r2SCAN+rVV10 predicts that Sn2Se3 (space group R-3m) has a formation energy from the elements of -0.4 eV/atom.
GGA-PBEsol predicts that Nb2Co (space group P-3m1) has a total magnetic moment per atom of 0.3 μ_B/atom.
AM05 predicts that CaCoF5 (space group C2/m) has a total magnetic moment per atom of 0.0 μ_B/atom.
r²SCAN predicts that PdAuAl2 (space group Fm-3m) has a formation energy from the elements of -0.6 eV/atom.
HSE gives Hg3AsI3 (space group Pm) an electron effective mass m* of 0.10 m₀.
GGA-PBEsol gives antifluorite Mg2Ge (space group Fm-3m) (+1% uniaxial strain along [001]) an onset energy of strong light absorption (abs. coeff. 10/μm) of 1.681 eV, a reflectance at 589 nm of 52.55 %, a refractive index at 589 nm of 5.871, an Im(ñ) at 589 nm of 1.510, a refractive index at 193 nm of 0.419 and an Im(ñ) at 193 nm of 2.100. As measured, unstrained Mg2Ge (Fm-3m) has a refractive index of 3.73.
HSE predicts that BaPb2P2O8 (space group R3m) has a mass density of 6.632 g/cm3, an average nearest-neighbor distance ⟨dNN⟩ of 1.749 Å, a cell parameter a of 5.546 Å, a lattice constant c of 20.92 Å and a mean distance between the phosphorus site and the 4 closest atoms of 1.540 Å.
r²SCAN predicts that Y3InN2 (space group P63/mmc) has an average volume per atom of 19 Å³ per atom.
HSE12 predicts that Mg3Zn4Se7 (space group R3m) has a computed VBM–CBM gap of 2.9 eV.
r2SCAN+D3(BJ) gives AuS (space group P21/c) an average volume per atom of 20 Å³ per atom.
DFT-LDA gives In6NSb2PAs2 (space group Cm) (biaxial ε∥ = -1.2%, (001) plane) a N(E) within ~0.4 eV of EF of 0.149 states/eV per atom.
GGA-PBEsol predicts that In7N3P3As (space group Imm2) has an average volume per atom of 21 Å³ per atom.
DFT-LDA predicts that Ca3HgO (space group Pm-3m) has an average volume per atom of 21 Å³ per atom.
GGA-PBEsol gives Ti2NbSb (space group Ama2) an average volume per atom of 17 Å³ per atom.
RPA@r2SCAN gives InTaNi2 (space group P4/mmm) a formation energy from the elements of -0.2 eV/atom.
B1WC predicts that AuAgS4 (space group P2/c) (ε_biax = +3% in the (001) plane, all other strains zero) has a computed Eg (direct) of 1.822 eV.
WC gives In2Si (space group Fm-3m) (remark: doubtful) a N(E) within ~0.2 eV of EF of 0.212 states/eV per atom.
r²SCAN gives Ti2ZrMoC4 (space group C2/m) a B0 of 272 GPa.
rev-vdW-DF2 predicts that S (sulphur) (space group P21/c) (at 1.5 GPa) has an average volume per atom of 23 Å³ per atom. As measured, S (Fddd) at ambient pressure has a volume of 26.15 Å³/atom (293 K, diffraction).
r²SCAN gives La2OSeF2 (space group R-3m) (at 4 GPa) an electron effective mass m* of 1.39 m₀.
optPBE-vdW predicts that Zn4Cu3 (space group I4/mmm) has an average volume per atom of 14 Å³ per atom.
LDA+SOC gives TiFeBC (space group P4/nmm) (remark: not the ground state) a total magnetic moment per atom of 0.3 μ_B/atom.
LAK predicts that RbCrTeO6 (space group P312) (at 5 GPa) has a hole conductivity effective mass (directional harmonic mean) of 2.697 m₀ and a maximum site-projected spin moment of 1.215 μB.
SCAN+rVV10 gives Cs2PbHfSe4 (space group P2/m) an average volume per atom of 32 Å³ per atom.
r²SCAN predicts that MoMn3S4 (space group P-43m) (remark: doubtful) has a formation energy from the elements of -0.8 eV/atom.
r²SCAN gives Ir2CuAl (space group P4/mmm) a computed VBM–CBM gap of 0.0 eV.
HSE06+D3 predicts that C2H18CdN2O12S2 (space group P-1) (+0.8% biaxial strain in the (001) plane) has a computed VBM–CBM gap of 6.7 eV.
PET-MAD-S 1.6 (machine-learned potential) predicts that Mg2PbCl6 (space group P-31m) has a minimum optical phonon frequency ω_min at the Γ point (imaginary modes negative) of 47.77 cm⁻¹.
PET-OMat-S (machine-learned potential) gives CeFeGa2 (space group Cmcm) a formation energy from the elements of -0.4 eV/atom.
mBEEF predicts that Ti2Ga (space group Cmcm) (shear strain of +3% between the [001] and [100] directions) (remark: doubtful: the average over energy may be far from the value at the Fermi level itself, and can even change the other way) has a N(E) within ~0.2 eV of EF of 0.910 states/eV per atom.
PET-OMAD-S (machine-learned potential) gives MgGa2SiAs4 (space group Ama2) an average volume per atom of 23 Å³ per atom.
DFT-LDA predicts that ordered GaTe0.5Se0.5 (space group P-3m1) (at 4 GPa) has a computed Eg (direct) of 0.336 eV. Experiment gives GaTe0.5Se0.5 (alloy, monoclinic, C2/m) a band gap of 1.8 eV (nanostructure, photoluminescence).